Computed values

InGaTe$_2$ (I222) by DFT (PBE) -> lattice parameter a 7.010 Å, unit-cell edge length b 8.396 Å, lattice constant c 8.492 Å, mass density 5.844 g/cm3, mean nearest-neighbour distance 2.912 Å, shortest Te nearest-neighbour distance 2.693 Å
In$_4$Te$_2$SeS (Cm) by DFT (PBE) -> lattice parameter a 11.89 Å, unit-cell edge length b 6.976 Å, lattice constant c 8.352 Å, mass density 5.512 g/cm3, mean nearest-neighbour distance 2.818 Å, lattice parameter β (conventional cell) 134.1 degrees
TiSiC$_2$ (P3m1), biaxial ε$_∥$ = +2.4%, (0001) plane by DFT (PBE) -> lattice parameter a 3.327 Å, lattice constant c 5.007 Å, mass density 3.459 g/cm3, mean nearest-neighbour distance 1.935 Å, shortest Si nearest-neighbour distance 1.886 Å, longest center-to-vertex distance in the Si coordination polyhedron 1.977 Å
Y$_3$InN$_4$ (R$\bar{3}$m) by DFT (PBE) -> lattice parameter a 3.458 Å, lattice constant c 33.15 Å, mass density 6.351 g/cm3, mean nearest-neighbour distance 2.421 Å, shortest Y nearest-neighbour distance 2.403 Å, longest center-to-vertex distance in the Y coordination polyhedron 2.453 Å
Cu$_2$NiAs$_2$O$_7$ (C2/c) by PBE+U -> lattice parameter a 16.42 Å, unit-cell edge length b 4.953 Å, lattice constant c 9.150 Å, lattice parameter β (conventional cell) 111.9 degrees
Sr$_2$Cu$_3$InO$_7$ (Pmmm), +1% uniaxial strain parallel to [001] by DFT (PBE) -> lattice parameter a 3.657 Å, unit-cell edge length b 3.880 Å, lattice constant c 11.66 Å, mass density 5.946 g/cm3, mean nearest-neighbour distance 2.055 Å, shortest In nearest-neighbour distance 2.331 Å
RbCdSb (P4/nmm) by DFT (r2SCAN) -> lattice parameter a 4.931 Å, lattice constant c 8.529 Å, mass density 5.118 g/cm3, mean nearest-neighbour distance 3.223 Å, shortest Cd nearest-neighbour distance 2.987 Å, longest center-to-vertex distance in the Cd coordination polyhedron 2.987 Å [experiment: a = 4.823 Å (single crystal, 100 K, single-crystal X-ray diffraction)]
hexagonal-diamond Ge, -0.75% uniaxial strain parallel to [11$\bar{2}$0] by DFT (PBEsol) -> lattice parameter a 3.995 Å, lattice constant c 6.594 Å, mass density 5.318 g/cm3, mean nearest-neighbour distance 2.445 Å, shortest Ge nearest-neighbour distance 2.445 Å, longest center-to-vertex distance in the Ge coordination polyhedron 2.465 Å [experiment: Ge (P63/mmc): a = 3.986, c = 6.577 Å (nanostructure, synchrotron X-ray diffraction); unstrained Ge (fcc, Fd-3m): density = 5.32 g/cm³ (293 K)]
SnReSSe$_3$ (P3m1), biaxial ε$_∥$ = -2%, (0001) plane by PBE+D3(BJ) -> lattice parameter a 3.444 Å, lattice constant c 12.35 Å, mass density 7.511 g/cm3, mean nearest-neighbour distance 2.584 Å, shortest S nearest-neighbour distance 2.416 Å, longest center-to-vertex distance in the S coordination polyhedron 2.416 Å
HfO2 (P42/nmc) by DFT (PBEsol) -> lattice parameter a 3.552 Å, lattice constant c 5.131 Å, mass density 10.80 g/cm3, mean nearest-neighbour distance 2.057 Å, shortest Hf nearest-neighbour distance 2.057 Å, longest center-to-vertex distance in the Hf coordination polyhedron 2.057 Å [experiment: HfO2 (phase not stated): density = 10.2 g/cm³]
Pt10HgPbSi2 (Pmmm, no. 47), (100)-plane biaxial strain: -0.5% by DFT (PBEsol) -> lattice parameter a 3.981 Å, unit-cell edge length b 7.125 Å, lattice constant c 7.870 Å, mass density 17.96 g/cm3, mean nearest-neighbour distance 2.539 Å, shortest Pt nearest-neighbour distance 2.426 Å
WMoS$_2$Te$_2$, ultrathin sheet by DFT (PBEsol) -> lattice parameter a 3.316 Å, unit-cell edge length b 5.745 Å, mean nearest-neighbour distance 2.503 Å, z$_{max}$ − z$_{min}$ of the atomic positions 3.381 Å
Pt$_4$SiPb$_3$ (Pm) by DFT (r2SCAN) (remark: doubtful) -> lattice parameter a 6.737 Å, unit-cell edge length b 3.667 Å, lattice parameter β (conventional cell) 95.38 degrees
Cu3In2AlO6 (C2/m), +3% biaxial strain in the (010) plane by DFT (PBEsol) -> lattice parameter a 15.33 Å, unit-cell edge length b 3.050 Å, lattice constant c 6.953 Å, mass density 5.869 g/cm3, mean nearest-neighbour distance 1.946 Å, shortest In nearest-neighbour distance 2.171 Å
TiSiTe2 (Pmm2), at 3 GPa by rev-vdW-DF2 -> lattice parameter a 3.691 Å, unit-cell edge length b 3.712 Å, lattice constant c 6.798 Å, mass density 5.904 g/cm3, mean nearest-neighbour distance 2.688 Å, shortest Te nearest-neighbour distance 2.677 Å
BiSbSe$_2$Te (C2/m), -1% uniaxial strain parallel to [001] by PBE+D3(BJ) -> lattice parameter a 19.45 Å, unit-cell edge length b 4.179 Å, lattice constant c 7.162 Å, mass density 7.089 g/cm3, mean nearest-neighbour distance 2.883 Å, shortest Te nearest-neighbour distance 3.162 Å